First-principles data

We ran DFT-LDA on a sheet of Ge2SSe (Pmc21) (3 layers) (remark: doubtful) and found that its valence band maximum below the vacuum level is 4.58 eV. Experiment gives Ge2SSe (alloy, Pnma) an ionisation energy of 5.6 eV (XPS).